[PBEsol] C49 TiSi2 in Cmcm, (001) surface, 3.6 Å film: mean distance to the nearest neighbour = 2.440 Å, distance between the film's outermost nuclei = 1.972 Å, shortest distance between two atoms = 2.360 Å
[r2SCAN] GeO8SiSn2 in C2: electron effective mass = 0.47 m_e
[PBEsol] InGa3Se4, sheet: mean in-plane Young's modulus of the sheet = 64.04 N/m, energy of mixing from InSe and GaSe as such sheets = 14.89 meV/atom
[PBEsol] ordered In0.4Al0.6As(11-20) surface in R3m, film 6.2 angstroms in thickness: ionization potential = 5.22 eV
[PBE] CoNi3Si4 in Pm, +2% biaxial strain in the (100) plane, indexed on the ordered cell: density of states within about 0.4 eV of the Fermi level = 0.308 states/eV per atom
[r²SCAN+D3(BJ)] Ga2SeS in P3m1, sheet, 4 layers (remark: doubtful): electron affinity = 4.34 eV
[LDA] CuPt-ordered In0.5Ga0.5As(11-20) surface in R3m, film 6.3 angstroms in thickness: surface energy = 0.71 J/m2
[PBE] B2 TiOs in Pm-3m, Pt substituting for Os, 1 in 16 (remark: doubtful: it includes the strain energy of another functional's geometry): substitution energy = 0.12 eV
[PBEsol] Ga3In3S3Se2Te, nanosheet: mean in-plane Young's modulus of the sheet = 61.57 N/m
[rev-vdW-DF2] GaIn2S3Se in P3m1, nanosheet, layer count 1: formation energy = -0.51 eV/atom
[PBEsol] O5Ta2 in Cmmm, point defect H_O (site 1 of 3), 1 of 20 replaced: substitution energy = 4.34 eV
[HSE06] Ba2O6TiZr in Fm-3m: calculated widest gap near the Fermi level = 3.784 eV, calculated gap between filled and empty levels = 3.784 eV [expt.: Ba2O6TiZr (alloy, Pm-3m): band gap = 3.3 eV (diffuse reflectance)]
[PET-OMAD-S (machine-learned potential)] Au2CuSn(110) surface in P4mm, film 5.0 angstroms in thickness: surface energy = 0.61 J/m2
[r2SCAN] Ru, slab model of the (001) surface, ~9 Å thick: calculated band gap = 0.00 eV
[PBEsol] PtPdSi in Amm2, neutral Si vacancy (next to 5 Pd and 4 Pt), 36-atom cell: mean outward shift of the defect site's first shell of neighbours = -0.049 Å, largest shift of a host atom = 0.377 Å
[PBE] ordered NiGe0.5Si0.5(100) surface in Pmn21, film 10.2 angstroms in thickness: mean distance to the nearest neighbour = 2.302 Å, distance between the film's outermost nuclei = 8.645 Å, shortest distance between two atoms = 2.242 Å
[PBE] GeLiTl(10-10) surface in P63mc, film 15.6 angstroms in thickness: work function = 3.79 eV
[LDA] ordered W0.25Mo0.75Te2 in Pm (remark: doubtful: it includes the strain energy of another functional's geometry): formation energy = -0.19 eV/atom
[MACE-MPA-0 (machine-learned potential)] Al4As2SbP in R3m, neutral As-on-Al antisite (next to 1 As and 3 Sb), 32-atom cell, from the pure elements: formation energy = 1.17 eV
[SevenNet-0 (machine-learned potential)] O8Si3Zr in C2, point defect N_O (site 2 of 4), 1 of 16 replaced: substitution energy = 5.14 eV
[PBEsol+D3] BaGa4Se7 in Pc, point defect Va_Se× (site 4 of 7), 24-site supercell: calculated widest gap near the Fermi level = 0.633 eV, calculated gap between filled and empty levels = 0.633 eV [expt.: undoped BaGa4Se7 (Pc): band gap = 2.91 eV (80 K)]
[PBE] ordered Ge0.5Si0.5O2 in C2: calculated widest gap near the Fermi level = 3.905 eV, calculated gap between filled and empty levels = 3.905 eV
[PBEsol] Ge2NiPd(010) surface in Pmn21, film 16.7 angstroms in thickness: work function = 4.67 eV
[SevenNet-l3i5 (machine-learned potential)] Nb4As3P in C2: formation energy = -0.76 eV/atom
[r²SCAN+rVV10] HfSe8Sn2Zr in C2 (remark: doubtful): hole mass (harmonic mean over directions) = 0.674 m_e
[PBE] ordered PdGe0.5Si0.5(100) surface in Pmn21, film 8.7 angstroms in thickness: surface energy = 1.18 J/m2
[PBEsol] As2Cd in I4122, with +1% equibiaxial strain applied parallel to (001): lattice constant a = 8.023 Å, lattice constant c = 4.648 Å [expt.: unstrained As2Cd (tetragonal, I4122): a = 7.95, c = 4.68 Å]
[LDA] β-CdH2O2, nanosheet, 4 layers thick: calculated band gap = 1.70 eV [expt.: CdH2O2 (P-3m1): band gap = 4.45 eV (nanostructure, 40 nm, optical absorption)]
[r2SCAN] ordered Ge0.5Si2.5N4 in I-4, point defect Va_Si× (site 2 of 2), 28-atom cell, μ_i = μ_i(pure element) (remark: doubtful: it includes the strain energy of another functional's geometry): formation energy = 10.01 eV
[vdW-DF-C09] beta-Bi2Pd, point defect As_Bi, (001)-oriented, in-plane biaxial strain of -1.2%, 1 of 18 sites doped: density of states within about 0.4 eV of the Fermi level = 0.385 states/eV per atom
[r²SCAN+rVV10] Ge2Si4Ta3(001) surface in C2, film 13.3 angstroms in thickness (remark: doubtful: it includes the strain energy of another functional's geometry): surface energy = 2.42 J/m2
[WC] Mg2CdZnO4 in Cm, (010) surface, 8.4 Å film (remark: doubtful: it includes the strain energy of another functional's geometry): surface energy = 1.24 J/m2